Computed values

formula & symmetry & case & functional & remark & result & measured \\
\hline
Ge$_3$N$_8$Si$_3$ & Pm & - & optB88-vdW & - & m$_h$* (harmonic average over directions) 1.305 mₑ & - \\
O$_2$PbSTi & Amm2 & - & CHGNet 0.3.0 (machine-learned potential) & - & volume per atom 16.8 Å³ per atom & - \\
Na2SiO3 & Cmc21 & +1.2% biaxial strain in the (010) plane & PET-MAD-S 1.6 (machine-learned potential) & - & ΔE vs. the undeformed cell 1.345 meV atom⁻¹; average in-plane stress (tensile positive) 1.389 GPa & - \\
cubic Cu$_2$Te & - & - & PBE & - & unit-cell parameter a 6.174 Å; mass per unit volume 7.187 g/cm³; mean nearest-neighbour distance 2.674 Å; shortest center-to-vertex distance in the Cu coordination polyhedron 2.674 Å; maximum first-shell bond length around copper 2.674 Å & a = 6.11 Å (anti-CaF2 type); Cu2Te (hexagonal, P6/mmm): density = 7.27 g/cm³ \\
BiBr$_6$Cs$_2$Tl & Fm$\bar{3}$m & under biaxial strain of -0.8% in the (001) plane & PBE & - & calculated direct band gap 1.656 eV & - \\
CoF2 & P42/mnm & - & r2SCAN & - & net spin moment 0.00 μB/atom & - \\
NaLiTaNbO6 & R3 & +1.2% biaxial strain in the (0001) plane & PBE & - & unit-cell parameter a 5.453 Å; lattice constant c 13.85 Å; mass per unit volume 5.584 g/cm³; mean nearest-neighbour distance 1.989 Å; shortest center-to-vertex distance in the Li coordination polyhedron 2.228 Å; maximum first-shell bond length around lithium 2.311 Å & - \\
Fe$_4$HfSc & F$\bar{4}$3m & under biaxial strain of -3% in the (110) plane & PBEsol & doubtful & ΔE vs. the undeformed cell 24.40 meV atom⁻¹ & - \\
GeSi2C2Sn & Imm2 & - & PBE+SOC & - & D(E) averaged from about 0.2 eV below to about 0.2 eV above E$_F$ 0.254 states/eV per atom & - \\
Ga$_2$Pd$_2$Sm & I4/mmm & - & PBE & - & unit-cell parameter a 4.256 Å; lattice constant c 10.82 Å; mass per unit volume 8.519 g/cm³; mean nearest-neighbour distance 2.689 Å; shortest center-to-vertex distance in the Pd coordination polyhedron 2.540 Å; maximum first-shell bond length around palladium 2.540 Å & a = 4.217, c = 10.414 Å (298 K, diffraction) \\
S$_2$Zr & Pca2$_1$ & -0.75% [100] uniaxial strain & GFN1-xTB (tight binding) & doubtful & conduction-band effective mass 2.73 mₑ & - \\
Cu$_2$Th & P6/mmm & - & MACE-MPA-0 (machine-learned potential) & - & volume per atom 19.7 Å³ per atom & volume = 19.02 Å³/atom (diffraction) \\